DFT results

In7GaAsSb7 [P1], neutral In vacancy (site 1 of 7), 48-atom cell, from the pure elements
functional: AM05
remark: doubtful: it includes the strain energy of another functional's geometry
defect formation enthalpy ΔH$_f$: 2.05 eV

PdNi3Ga3Al [R3], neutral Al vacancy, 32-atom cell
functional: r2SCAN+rVV10
near-Fermi-level density of states (DOS, window half-width ≈ 0.4 eV): 0.451 states/eV per atom

Li$_2$TlMnBr$_6$ [No. 2]
functional: hybrid DFT (HSE06)
theoretical largest E$_g$ near the Fermi energy: 2.229 eV
theoretical highest occupied to lowest unoccupied eigenvalue gap: 0.683 eV
largest on-site spin moment: 4.079 Bohr magnetons

(0 0 1)-oriented MgGa surface [No. 63], 10.3 Å film
functional: DFT (r2SCAN)
WF: 4.23 eV

Ca$_2$Ni$_3$As$_4$ [No. 99], phosphorus on the arsenic site (PAs) (5-fold site), 1 in 16
functional: DFT (LDA)
remark: doubtful: it includes the strain energy of another functional's geometry
substitution energy E$_{sub}$: -0.55 eV

(1 0 0)-oriented Zn$_2$GaNO$_2$ surface [No. 36], 9.6 Å film
functional: HISS
theoretical energy band gap: 3.69 eV

Ti2N2O [P1], neutral N vacancy (site 4 of 6), 30-atom cell
functional: hybrid DFT (HSE06)
theoretical largest E$_g$ near the Fermi energy: 1.774 eV
theoretical highest occupied to lowest unoccupied eigenvalue gap: 0.000 eV

ordered In$_{0.5}$Al$_{0.5}$As$_{0.5}$Sb$_{0.5}$ [No. 31]
functional: HSE12
theoretical smallest direct gap: 1.329 eV

(1 1 0)-oriented FeNi$_5$ surface [No. 47], 8.0 Å film
functional: DFT (PBEsol)
surface energy σ: 2.32 J m-2

WRu5Al4 [P4/mmm], neutral Ru-on-W antisite, 40-atom cell
functional: DFT (PBEsol)
near-Fermi-level density of states (DOS, window half-width ≈ 0.4 eV): 0.688 states/eV per atom

Mg$_2$YCu$_2$Ge$_2$ [No. 166]
functional: mTASK
near-Fermi-level density of states (DOS, window half-width ≈ 0.4 eV): 0.158 states/eV per atom

ordered In$_{0.5}$Ga$_{0.5}$Bi [No. 122]
functional: DFT (PBEsol)
theoretical energy band gap: 0.00 eV

Hg$_2$Zn$_3$CdS$_2$Se$_4$ [No. 1]
functional: SG4
theoretical energy band gap: 0.38 eV

Sc3BC3, (110) film, about 12 Å thick (on the ordered crystal's own axes)
functional: DFT (r2SCAN)
near-Fermi-level density of states (DOS, window half-width ≈ 0.2 eV): 0.188 states/eV per atom

SrMg$_6$Al$_2$ [No. 123]
functional: MS-B86bl
near-Fermi-level density of states (DOS, window half-width ≈ 0.4 eV): 0.436 states/eV per atom

MgSc$_2$Ge$_2$ [No. 127], neutral germanium vacancy defect (VGe), 30-atom cell
functional: DFT (PBEsol)
near-Fermi-level density of states (DOS, window half-width ≈ 0.4 eV): 0.440 states/eV per atom

Hf$_5$Ti$_2$C$_7$ [No. 2]
functional: hybrid DFT (HSE06)
near-Fermi-level density of states (DOS, window half-width ≈ 0.4 eV): 0.100 states/eV per atom

(1 0 0)-oriented Pb$_3$O$_4$ surface [No. 55], 17.0 Å film
functional: hybrid DFT (HSE06)
average nearest-neighbor distance: 2.200 Å
film thickness (nucleus to nucleus): 16.19 Å
shortest interatomic distance: 2.114 Å

BeAs$_2$ [No. 15], lead on the arsenic site (PbAs) (site 2 of 5), 1 in 16
functional: SevenNet-0 (machine-learned potential)
substitution energy E$_{sub}$: 0.91 eV

Bi5SbS3Te6 [Cm], sheet, 1 layer
functional: rVV10
formation energy per atom: -0.18 eV/atom

Y$_3$Ag$_2$Si$_4$ [No. 12], neutral yttrium vacancy defect (VY) (site 1 of 2), 27-atom cell, from the pure elements
functional: hybrid DFT (HSE06)
remark: doubtful: it includes the strain energy of another functional's geometry
defect formation enthalpy ΔH$_f$: 3.94 eV

CoPd$_9$Cu$_2$ [No. 123], neutral palladium on the copper site (PdCu), 48-atom cell
functional: DFT (PBEsol)
remark: not the ground state
near-Fermi-level density of states (DOS, window half-width ≈ 0.4 eV): 1.224 states/eV per atom
spin polarization P close to the Fermi level: -26.39 %
largest on-site spin moment: 2.110 Bohr magnetons

Cd$_7$Se$_5$Te$_2$ [No. 119], neutral cadmium on the tellurium site (CdTe), 28-atom cell, from the pure elements
functional: DFT (LDA)
remark: doubtful: it includes the strain energy of another functional's geometry
defect formation enthalpy ΔH$_f$: 2.84 eV

(1 1 0)-oriented LaY$_3$Ag$_2$ surface [No. 123], 5.1 Å film
functional: MACE-MPA-0 (machine-learned potential)
surface energy σ: 0.79 J m-2

MoAs [No. 156], neutral arsenic self-interstitial (As$_{i}$), 36-atom cell
functional: optPBE-vdW
near-Fermi-level density of states (DOS, window half-width ≈ 0.4 eV): 0.525 states/eV per atom

ZrSiC$_2$ [No. 156], neutral lithium at an interstitial site (Li$_{i}$), 36-atom cell, from the pure elements
functional: DFT (PBEsol)
defect formation enthalpy ΔH$_f$: 0.41 eV

V$_2$CuGa [No. 11]
functional: DFT (r2SCAN)
formation energy per atom: -0.12 eV/atom

InAl3N3P [P3m1]
functional: hybrid DFT (HSE06)
near-Fermi-level density of states (DOS, window half-width ≈ 0.4 eV): 0.044 states/eV per atom

Pt5Ga3 [Pbam]
functional: DFT (PBEsol)
average volume per atom: 14.7 Å³ per atom
experiment: Pt5Ga3 (Cmmm): volume = 14.74 Å³/atom (diffraction)

Pt4Cu2Al9 [P-1], neutral Al-on-Cu antisite, 30-atom cell, from the pure elements
functional: DFT (r2SCAN)
defect formation enthalpy ΔH$_f$: 1.27 eV

TaTe$_4$ [No. 15], arsenic on the tantalum site (AsTa), 1 in 6
functional: DFT (PBEsol)
lattice constant a: 9.202 Å
b-axis lattice constant: 9.233 Å
c-axis lattice parameter: 6.858 Å
average distance from the dopant site to its 8 nearest neighbors: 3.047 Å
relative change in volume per atom: 1.229 %

(1 1 0)-oriented Rh$_8$In surface [No. 139], 11.5 Å film
functional: DFT (r2SCAN)
WF: 4.97 eV